formula & symmetry & case & measured & functional & remark & result \\
\hline
Ti2CO2 & I4/mmm & at 6 GPa & - & PBE+D3(BJ) & - & volume 11 A^3/atom \\
TaS2 & - & 2D sheet & - & r²SCAN & - & WF 6.1 eV \\
Cr3Fe3Sn2 & P-6m2 & ε_[0001] = +2%, uniaxial & - & PBE & - & mean lateral strain ε_lat -0.520 % \\
ordered In0.75Ga0.25Te & P3m1 & - & - & r2SCAN+D3(BJ) & - & bulk modulus B0 23 GPa \\
VSSe & P6_3mc & lattice parameters set to MoSSe values & - & r²SCAN & - & DOS near EF (about ±0.2 eV) 0.131 states/eV per atom; electron spin polarization in an energy window around EF -19.00 %; max. atomic spin moment ms 0.971 μB \\
NbWO4 & Cmmm & - & - & PW91 & doubtful: it includes the strain energy of another functional's geometry & ΔHf -2.3 eV atom⁻¹ \\
PbGe & P-3m1 & - & - & PET-MAD-S 1.6 (machine-learned potential) & - & wavenumber of the lowest-lying optical phonon at the Brillouin zone centre (negative if imaginary) 28.97 cm^-1 \\
InAgTe2 & P-42_1m & (100) biaxial strain, ε = +3% & unstrained InAgTe2 (I-42d): volume 33.02 Å³/atom (diffraction) & MACE-MPA-0 (machine-learned potential) & - & volume 30 A^3/atom \\